DFT results

Formula & Space group & System & Method & Remark & Result & expt. \\
\hline
SnO2 & P42/nmc & - & rVV10 & - & calculated direct band gap 0.822 eV & SnO2 (rutile, P42/mnm): band gap = 3.5 eV \\
PdNi3SiGe3 & Pm & +3.6% uniaxial strain along [100] & LDA & - & lattice parameter a 5.522 angstrom; cell parameter along the b axis 3.330 angstrom; c lattice constant 5.782 angstrom; ρ_calc 8.254 g cm⁻³; nearest-neighbor distance averaged over all atoms 2.336 angstrom; shortest center-to-vertex distance in the Ni coordination polyhedron 2.277 angstrom & - \\
Si2GeO6 & C2 & - & rigid-ion Morse (force field) & - & volume per atom 13.7 Å^3/atom & - \\
Y3Fe13Si2 & P6/mmm & - & PBE & - & net magnetization 1.37 μB per atom & - \\
ZnCo6P4 & P-6m2 & - & PET-OMat-S (machine-learned potential) & - & incompressibility 201 GPa & - \\
ordered Sn0.25Si0.25Ge0.5 & R3m & -1.6% uniaxial strain along [0001] & PBE & - & lattice parameter a 4.185 angstrom; c lattice constant 20.20 angstrom; ρ_calc 4.748 g cm⁻³; nearest-neighbor distance averaged over all atoms 2.478 angstrom; shortest center-to-vertex distance in the Ge coordination polyhedron 2.396 angstrom; longest Ge bond length in the first coordination shell 2.661 angstrom & - \\
CdSnTe2 & P4mm & - & rev-vdW-DF2 & - & density of states within about 0.2 eV of the Fermi energy 0.396 states/eV per atom & - \\
HfPtS4 & P2/m & -2.4% biaxial strain in the (100) plane & rev-vdW-DF2 & - & lattice parameter a 5.862 angstrom; cell parameter along the b axis 3.521 angstrom; c lattice constant 5.768 angstrom; ρ_calc 7.005 g cm⁻³; nearest-neighbor distance averaged over all atoms 2.444 angstrom; shortest center-to-vertex distance in the Pt coordination polyhedron 2.416 angstrom & - \\
V3S4Se2 & P-3m1 & +0.5% uniaxial strain along [11-20] & PBE+D3(BJ) & - & volume per atom 17.1 Å^3/atom & - \\
In5AlN6 & R3 & -3.6% biaxial strain in the (0001) plane, other dimensions held & HSE06@PBE & - & calculated band-gap energy 1.27 eV & - \\
β-gallium monosulfide & P63/mmc & - & PET-OMAD-S+D3(BJ) (machine-learned potential) & - & minimum optical phonon frequency ω_min at the Γ point (imaginary modes negative) 27.54 cm⁻¹ & - \\
Al2AsPO8 & I-4 & -1.2% biaxial strain in the (001) plane & PBEsol & - & out-of-plane strain ε_⊥ for the (001) orientation 0.679 % & - \\
ZrTiMo2Si4 & Pmm2 & +2% uniaxial strain along [001], other dimensions held & PBE & - & density of states within about 0.2 eV of the Fermi energy 0.600 states/eV per atom; E_strain 4.045 meV per atom; uniaxial stress (+ tensile, − compressive) 3.999 GPa & - \\
KBiHf2O6 & Amm2 & +1.5% biaxial strain in the (100) plane & PW91 & - & calculated band-gap energy 3.63 eV & - \\
HfGeTa2O8 & Pmm2 & - & rVV10 & - & calculated band-gap energy 0.85 eV & - \\
AlBN2 & P3m1 & at 20 GPa & PBE & - & static dielectric constant ε_0 8.9 & - \\
TaW2MoP4 & Cm & +1.6% biaxial strain in the (001) plane, other dimensions held & PBEsol & - & nearest-neighbor distance averaged over all atoms 2.468 angstrom; shortest center-to-vertex distance in the W coordination polyhedron 2.448 angstrom; longest W bond length in the first coordination shell 2.513 angstrom & - \\
TiSn2Se6 & R-3 & - & LDA & - & density of states within about 0.2 eV of the Fermi energy 0.491 states/eV per atom & - \\
RuCoSi2 & P21 & - & WC & doubtful: the average over energy may be far from the value at the Fermi level itself, and can even change the other way & density of states within about 0.2 eV of the Fermi energy 0.658 states/eV per atom; DOS spin polarization near E_F -9.42 % & - \\
Cd2YCP & P4mm & - & r²SCAN & - & calculated direct band gap 0.655 eV & - \\
Pb2HfTiO6 & P4mm & - & r2SCANh & - & calculated direct band gap 3.962 eV & - \\
GeBi2Te4 & - & sheet & WC & - & valence band maximum below the vacuum level 5.17 eV & - \\
bismuth oxyselenide & I4/mmm & +3.6% biaxial strain in the (110) plane, other dimensions held & PET-OMAD-S (machine-learned potential) & - & E_strain 25.21 meV per atom; half-trace of the in-plane stress tensor (compression negative) 5.635 GPa & - \\
MoTaS2Se2 & P-6m2 & - & PBE & - & density of states within about 0.2 eV of the Fermi energy 0.442 states/eV per atom & - \\
copper dichloride & - & two-dimensional structure, +1% biaxial strain in its plane & HSEsol & - & largest single-site spin moment (m_max) 0.603 μB & - \\
CuIn5S4Se4 & Cmm2 & -3% uniaxial strain along [010] & PET-OMat-S+D3(BJ) (machine-learned potential) & - & E_strain 3.504 meV per atom; uniaxial stress (+ tensile, − compressive) -1.510 GPa & - \\
elemental ruthenium & Fm-3m & - & EAM (force field) & - & volume per atom 14.3 Å^3/atom & Ru (P63/mmc): volume = 13.57 Å³/atom (diffraction) \\
Au3InSn4 & P-3m1 & -2.25% biaxial strain in the (11-20) plane & PET-MAD-S 1.6 (machine-learned potential) & - & E_strain 4.558 meV per atom; half-trace of the in-plane stress tensor (compression negative) -1.411 GPa & - \\
B6Sb & R-3m & - & MACE-MPA-0 (machine-learned potential) & - & ΔH_f 0.09 eV/atom & - \\
TmNi3Al4O12 & Im-3 & - & PBE+U & - & ΔH_f -2.56 eV/atom & - \\
rocksalt rubidium hydride & - & +1.5% biaxial strain in the (001) plane, other dimensions held & PBEsol & - & conduction-band effective mass 0.46 m₀ & - \\
BaAuInAs2 & P3m1 & +1.5% uniaxial strain along [0001] & PBEsol & - & E_strain 1.042 meV per atom; uniaxial stress (+ tensile, − compressive) 0.910 GPa & - \\